HISS gives phosphorus on the nitrogen site (P_N) (site 2 of 4) in YScN₂ (#10) (substituted fraction x = 1/12) a calculated widest gap near the Fermi level of 0.969 eV and a calculated gap between filled and empty levels of 0.969 eV.
HSE06 gives bismuth on the tellurium site (Bi_Te) (next to 2 Au) in K₂ThAu₂Te₄ (#12) (substituted fraction x = 1/16) a calculated widest gap near the Fermi level of 0.847 eV and a calculated gap between filled and empty levels of 0.000 eV.
r2SCAN gives Mn substituting for Sn in Sr2SnO4 (Cmce) (1 in 4) a calculated widest gap near the Fermi level of 2.666 eV and a calculated gap between filled and empty levels of 2.666 eV. When undoped Sr2SnO4 (Cmce) is measured, the optical gap is 4.6 eV (roughly, at an unstated temperature, by optical absorption).
HSE06 gives a neutral Cl-on-Ni antisite in Fr2NiCl6 (Fm-3m) (36-atom cell) a calculated widest gap near the Fermi level of 1.639 eV and a calculated gap between filled and empty levels of 0.000 eV.
r2SCANh predicts that antimony on the sulfur site (Sb_S) (6-fold site) in CsAgS₃ (#15) (substituted fraction x = 1/24) has a calculated widest gap near the Fermi level of 1.311 eV, a calculated gap between filled and empty levels of 1.311 eV, a net spin moment of the cell of 1 μB and a largest spin moment on one atom of 0.431 μB.
HSE06 gives a neutral O interstitial in Ge4STe3 (Cm) (32-atom cell) a calculated widest gap near the Fermi level of 0.399 eV and a calculated gap between filled and empty levels of 0.399 eV.
HISS gives cubic In₂Ge₂O₇ a calculated widest gap near the Fermi level of 4.229 eV and a calculated gap between filled and empty levels of 4.229 eV. In experiments on In2Ge2O7 (C2/m), the band gap is 4.43 eV.
r2SCAN predicts that arsenic on the silicon site (As_Si) in wurtzite-stannite MgCu₂SiS₄ (substituted fraction x = 1/4) has a calculated widest gap near the Fermi level of 1.332 eV and a calculated gap between filled and empty levels of 0.208 eV. Measurements on undoped MgCu2SiS4 (Pmn21) find a band gap of 3.2 eV (powder, UV/Vis/NIR diffuse reflectance).
HISS predicts that RbCaCl3 (R3c) has a calculated widest gap near the Fermi level of 7.291 eV and a calculated gap between filled and empty levels of 7.291 eV.
HSE06 predicts that niobium on the silicon site (Nb_Si) in α-cristobalite SiO₂ (6.25% Nb substitution) (remark: doubtful: the cells may differ in a second way, such as a distortion that only some of them made, so their differences needn't come from the stated change) has a calculated widest gap near the Fermi level of 4.165 eV and a calculated gap between filled and empty levels of 2.467 eV. In experiments on undoped SiO2 (hexagonal, P3121), the band gap is 8.9 eV (direct).
r2SCAN+D3(BJ)-ATM predicts that ordered Sc₀.₄Al₀.₆N (#44) has a calculated widest gap near the Fermi level of 3.120 eV and a calculated gap between filled and empty levels of 3.120 eV.
r2SCAN+D3(BJ) gives sulfur on the oxygen site (S_O) in BaH₄O₂Br₂ (#15) (substituted fraction x = 1/16) a calculated widest gap near the Fermi level of 5.149 eV and a calculated gap between filled and empty levels of 5.149 eV.
AM05 predicts that sulfur on the selenium site (S_Se) (next to 3 Be and 1 Mg) in MgBe₂Se₃ (#9) (4.17% S substitution) (remark: doubtful: the cell may not be fully relaxed) has a calculated widest gap near the Fermi level of 2.627 eV and a calculated gap between filled and empty levels of 2.627 eV.
HSE06 predicts that a neutral chlorine monovacancy (V_Cl) in K₄CdCl₆ (#167) (calculated in a cell of 44 atoms) has a calculated widest gap near the Fermi level of 3.264 eV, a calculated gap between filled and empty levels of 1.358 eV, a net spin moment of the cell of 1 μB and a largest spin moment on one atom of 0.280 μB.
HSE06 predicts that tin on the gallium site (Sn_Ga) in NiGaAlO₄ (#74) (substituted fraction x = 1/4) (remark: not the ground state; doubtful: the moment doesn't fit the electron count, so bands are partly filled on this k-mesh) has a calculated widest gap near the Fermi level of 2.191 eV, a calculated gap between filled and empty levels of 0.000 eV, a net spin moment of the cell of 8 μB and a largest spin moment on one atom of 1.720 μB.
DD-RSH-CAM gives lithium niobate-type MgTiO₃ a calculated widest gap near the Fermi level of 6.646 eV and a calculated gap between filled and empty levels of 6.646 eV. Experiment gives MgTiO3 (geikielite, R-3) a band gap of 3.7 eV.
r2SCAN0 predicts that a neutral Cd interstitial in H8CdCuO4Cl4 (P-1) (36-atom cell) has a calculated widest gap near the Fermi level of 4.419 eV, a calculated gap between filled and empty levels of 4.419 eV, a net spin moment of the cell of 0.000 μB and a largest spin moment on one atom of 0.000 μB.
PBE0-1/3 gives lutetium on the actinium site (Lu_Ac) in AcZnPO (#166) (substituted fraction x = 1/8) a calculated widest gap near the Fermi level of 3.051 eV and a calculated gap between filled and empty levels of 3.051 eV.
MS0 gives bismuth on the cadmium site (Bi_Cd) in ordered Cd₀.₅Zn₀.₅Te (#160) (substituted fraction x = 1/7) a calculated widest gap near the Fermi level of 1.040 eV and a calculated gap between filled and empty levels of 0.000 eV.
r2SCAN gives Sn substituting for Bi (site 1 of 3) in Bi4Se3O4 (Amm2) (12.5% Sn) (remark: doubtful) a calculated widest gap near the Fermi level of 0.974 eV.
PBE0 predicts that mohite (Cu₂SnS₃) (remark: doubtful) has a calculated widest gap near the Fermi level of 1.365 eV and a calculated gap between filled and empty levels of 1.365 eV.
PBEsol predicts that calcium on the lutetium site (Ca_Lu) in pyrochlore Lu₂Sn₂O₇ (substituted fraction x = 1/8) (remark: doubtful: the moment doesn't fit the electron count, so bands are partly filled on this k-mesh) has a calculated widest gap near the Fermi level of 2.769 eV and a calculated gap between filled and empty levels of 0.000 eV.
HSE06 predicts that the neutral lithium interstitial (Liᵢ) in Cd₂Zn₄S₅Se (#8) (calculated in a cell of 36 atoms) has a calculated widest gap near the Fermi level of 2.095 eV and a calculated gap between filled and empty levels of 0.000 eV.
DD-RSH-CAM gives wurtz-stannite Ag₂CdGeS₄ a calculated widest gap near the Fermi level of 2.214 eV and a calculated gap between filled and empty levels of 2.214 eV. When Ag2CdGeS4 (orthorhombic) is measured, the band gap is 2.32 eV.
HSE06 predicts that Mn substituting for Ge in GeAs2Te4 (R-3m) (1 in 4) has a calculated widest gap near the Fermi level of 0.655 eV, a calculated gap between filled and empty levels of 0.655 eV, a net spin moment of the cell of 5 μB and a largest spin moment on one atom of 4.553 μB.
DD-r2SCANH predicts that RbKSb₂S₄ (#5) has a calculated widest gap near the Fermi level of 3.097 eV and a calculated gap between filled and empty levels of 3.097 eV.
HSE06 predicts that Br substituting for Se in RbLaSe2 (R-3m) (6.25% Br) has a calculated widest gap near the Fermi level of 2.792 eV and a calculated gap between filled and empty levels of 0.000 eV.
HISS gives Cu₂FeSiSe₄ (#42) a calculated widest gap near the Fermi level of 2.619 eV, a calculated gap between filled and empty levels of 2.619 eV and a largest spin moment on one atom of 3.639 μB.
HSE06 predicts that a neutral selenium monovacancy (V_Se) (3-fold site) in a sheet of YHSe₂ (calculated in a cell of 32 atoms) has a calculated widest gap near the Fermi level of 2.742 eV and a calculated gap between filled and empty levels of 2.742 eV.
RS-DDH predicts that lithium niobite (LiNbO₂) has a calculated widest gap near the Fermi level of 2.391 eV and a calculated gap between filled and empty levels of 2.391 eV.
r2SCAN gives Ga₂Te₅ (#87) a calculated widest gap near the Fermi level of 1.283 eV and a calculated gap between filled and empty levels of 1.283 eV. When Ga2Te5 (I4/m) is measured, the smallest direct gap is 1.36 eV (film, optical absorption corrected for scattering).
r2SCAN+D3(BJ) predicts that Cd₄Zn₃S₇ (#44) has a calculated widest gap near the Fermi level of 1.872 eV and a calculated gap between filled and empty levels of 1.872 eV.